First-principles data

Q: What does HSE12 give for monoclinic gallium(III) sulfide?
A: The calculated lowest direct bandgap is 3.345 eV.
In the lab, it shows a band gap of 3.2 eV.

Q: What does HSE06 give for ordered Sc0.75In0.25N (Pm-3m) (6 GPa)?
A: The calculated lowest direct bandgap is 1.770 eV.

Task: estimate the PBE0 result for Ag2Cu2TiSe4 (I-42m).
Answer: calculated lowest direct bandgap 3.087 eV, GH 19.32 GPa, VRH Young's modulus 51.10 GPa, elastic stiffness coefficient c11 74.77 GPa, elastic stiffness coefficient c12 30.36 GPa and elastic stiffness coefficient c13 37.04 GPa

Q: What does HSE06 give for CdTa2O6 (Imm2)?
A: The calculated lowest direct bandgap is 4.228 eV.

Task: estimate the HSE12s+SOC result for wolframite-type scandium tantalate (uniaxially strained by -2% along [010]).
Answer: calculated lowest direct bandgap 6.200 eV, E_strain 2.802 meV per atom and σ (uniaxial, tension positive) -3.903 GPa

Q: What does HSE06 give for MgSO4 (Cmcm) (at 5 GPa)?
A: The calculated lowest direct bandgap is 8.304 eV.

Q: What does evGW0@r²SCAN give for LiNbO3-type lithium tantalate (+1.6% (10-10) biaxial strain)?
A: The calculated lowest direct bandgap is 5.822 eV.
As measured, unstrained LiTaO3 (R3c) has a smallest direct gap of 4.9 eV (298 K).

Task: estimate the HSE06 result for CsNaLiTaS4 (I-4) (3 GPa).
Answer: calculated lowest direct bandgap 3.622 eV

Q: What does HSE06 give for B5P3AsSb (R3m)?
A: The calculated lowest direct bandgap is 2.481 eV and the hole conductivity effective mass (directional harmonic mean) is 0.321 m0.

Q: What does PBEsol give for ordered In0.5Al0.5N (R3m) (-1.6% (10-10) biaxial strain)?
A: The calculated lowest direct bandgap is 0.847 eV.
Experimentally, In0.5Al0.5N (alloy, wurtzite, P63mc) has an optical gap of 2.56 eV (film, sputtered on sapphire, degenerate n-type 10^20-10^21 cm-3, Burstein-Moss shifted).

Q: What does r2SCAN give for CaBeSi (F-43m)?
A: The calculated lowest direct bandgap is 1.598 eV.

Task: estimate the r²SCAN+D3(BJ) result for Zr2PbGeS6Se2 (Cm) (at 6 GPa).
Answer: calculated lowest direct bandgap 0.784 eV

Q: What does TASK give for AuAlS2 (C2/c) (-1.5% biaxial strain in the (001) plane)?
A: The calculated lowest direct bandgap is 2.303 eV.

Q: What does HSE12 give for Li2ZrO3 (lithium zirconate) (Cmmm)?
A: The calculated lowest direct bandgap is 6.350 eV.
When Li2ZrO3 (C2/c) is measured, the smallest direct gap is 5.5 eV (powder, UV-vis diffuse reflectance).

Task: estimate the r2SCAN result for YGaCO (R-3m).
Answer: calculated lowest direct bandgap 2.049 eV

Q: What does HSE06 give for AgInGeSe4 (I-4) (+1.5% uniaxial strain along [001])?
A: The calculated lowest direct bandgap is 1.886 eV, the E_strain is 0.519 meV per atom and the σ (uniaxial, tension positive) is 0.421 GPa.

Task: estimate the HSE03 result for LiCaAs (P4/nmm).
Answer: calculated lowest direct bandgap 1.671 eV

Task: estimate the r2SCAN result for CaCdSn2O6 (Imm2).
Answer: calculated lowest direct bandgap 2.327 eV

Q: What does SCAN0 give for Sr2AlBiO6 (I4/m)?
A: The calculated lowest direct bandgap is 3.608 eV.

Task: estimate the HSE06 result for Mg2ZnP2 (P3m1) (cell parameters taken from Mg2ZnAs2).
Answer: calculated lowest direct bandgap 1.772 eV

Q: What does DD-RSH-CAM give for CaZn4O5 (C2/m)?
A: The calculated lowest direct bandgap is 4.557 eV.

Task: estimate the HSE06 result for GaPSSe3 (P1).
Answer: calculated lowest direct bandgap 3.012 eV, hole conductivity effective mass (directional harmonic mean) 0.747 m0, GH 14.94 GPa, VRH Young's modulus 36.09 GPa, polycrystalline Poisson's ratio ν (Hill average) 0.208 and longitudinal sound speed in the polycrystalline material 3.223 km/s

Task: estimate the WC result for PbHg2TeSSe (P2_1).
Answer: calculated lowest direct bandgap 1.443 eV

Task: estimate the rSCAN result for Na2InAlSe4 (I-4).
Answer: calculated lowest direct bandgap 2.519 eV